rSCAN run on zincblende ZnTe finished: average volume per atom = 28.4 Å³/atom; vs experiment: volume 28.08 Å³/atom (diffraction)
GGA-PBE run on ordered Hf0.25Zr0.75O2 in Amm2, under uniaxial strain of +0.75% in the [010] direction finished: average volume per atom = 11.5 Å³/atom
r²SCAN run on Na2Li2TeSe3 in P3m1, at 1 GPa finished: average volume per atom = 23.1 Å³/atom
GGA-PBE run on CaSrTi2O6 in Pmm2, (001) plane strained biaxially by -0.5% finished: average volume per atom = 12.3 Å³/atom
DFT-LDA run on CdHg5Te6 in C2, (001) plane strained biaxially by +3% finished: average volume per atom = 30.2 Å³/atom
PET-OMat-S (machine-learned potential) run on NbRu2Al in Fm-3m, at 3 GPa finished: average volume per atom = 14.7 Å³/atom; vs experiment: NbRu2Al (Fm-3m) at ambient pressure: volume 14.43 Å³/atom (diffraction)
SevenNet-0 (machine-learned potential) run on V2O5 in I4/mmm, at 4 GPa finished: average volume per atom = 15.5 Å³/atom; vs experiment: V2O5 (Pmmn) at ambient pressure: volume 12.65 Å³/atom (diffraction)
MACE-MPA-0 (machine-learned potential) run on MnRh in Pm-3m, +2% biaxial strain in the (001) plane finished: average volume per atom = 14.4 Å³/atom; vs experiment: unstrained MnRh (Pm-3m): volume 14.20 Å³/atom (diffraction)
DFT-LDA run on rock-salt CdS in Fm-3m finished: average volume per atom = 19.5 Å³/atom; vs experiment: CdS (F-43m): volume 24.81 Å³/atom (diffraction)
MEAM (force field) run on FeCoNi in Imm2, +1% biaxial strain in the (001) plane finished: average volume per atom = 11.5 Å³/atom
GGA-PBE run on Zn6WTeN8 in Pm finished: average volume per atom = 13.0 Å³/atom
PBE+U run on NaCaVO4 in Cmcm finished: average volume per atom = 14.4 Å³/atom; vs experiment: volume 13.80 Å³/atom (diffraction)
Stillinger-Weber (force field) run on ordered ZnS0.5Se0.5 in Cm finished: average volume per atom = 21.4 Å³/atom
PET-OMat-S (machine-learned potential) run on Ta3W2Cr3N4 in P4mm, at 2 GPa finished: average volume per atom = 11.4 Å³/atom
PET-MAD-S 1.6 (machine-learned potential) run on ZrNb3WC5 in R3m finished: average volume per atom = 11.4 Å³/atom
r²SCAN run on Mn3IrN in Pm-3m (remark: doubtful) finished: average volume per atom = 10.4 Å³/atom; vs experiment: volume 11.98 Å³/atom (diffraction)
MACE-MPA-0 (machine-learned potential) run on YSc2In2N5 in R-3m, (11-20) plane strained biaxially by -1% finished: average volume per atom = 12.5 Å³/atom
GGA-PBEsol run on MnFe3 in Pm-3m, +0.5% biaxial strain in the (001) plane (remark: doubtful) finished: average volume per atom = 10.0 Å³/atom
rigid-ion Morse (force field) run on MgZn2O3 in Cm, -2% biaxial strain in the (001) plane finished: average volume per atom = 11.6 Å³/atom
GGA-PBE run on BaTiO3 in P63/mmc finished: average volume per atom = 15.0 Å³/atom; vs experiment: BaTiO3 (R3m): volume 12.84 Å³/atom (diffraction)
GGA-PBE run on Al2GaP2As in Imm2 finished: average volume per atom = 21.7 Å³/atom
PBE+D3(BJ) run on InB3N3Sb in Pmm2, at 6 GPa finished: average volume per atom = 15.1 Å³/atom
r²SCAN run on Ba2SnPbO6 in P4/mmm finished: average volume per atom = 15.0 Å³/atom
rigid-ion Morse (force field) run on GeSi2O6 in C2, under uniaxial strain of -1% in the [100] direction finished: average volume per atom = 13.7 Å³/atom
GGA-PBE run on SnGeSi2O8 in P2/m, (001) plane strained biaxially by -1.2% finished: average volume per atom = 9.4 Å³/atom
MACE-MPA-0 (machine-learned potential) run on ZnCdGe2O6 in R3 finished: average volume per atom = 11.1 Å³/atom
SevenNet-l3i5 (machine-learned potential) run on infinite-layer CaCoO2 in P4/mmm, under uniaxial strain of -0.8% in the [100] direction finished: average volume per atom = 12.2 Å³/atom
GGA-PBEsol run on Mn6GaSn in P-6m2, spins antiparallel between neighbouring (0001) planes finished: average volume per atom = 12.6 Å³/atom
GGA-PBEsol run on Hg3SeTe2 in P-3m1 finished: average volume per atom = 25.7 Å³/atom
GGA-PBEsol run on W3GeSi5 in Cm, (001) plane strained biaxially by +3.6% finished: average volume per atom = 14.4 Å³/atom
PET-MAD-S 1.6 (machine-learned potential) run on SrCa2F6 in I4/mmm, (001) plane strained biaxially by -2% finished: average volume per atom = 14.0 Å³/atom
PBE+D3(BJ) run on ordered In0.5Ga0.5S in P-6m2, (0001) plane strained biaxially by +1% finished: average volume per atom = 24.2 Å³/atom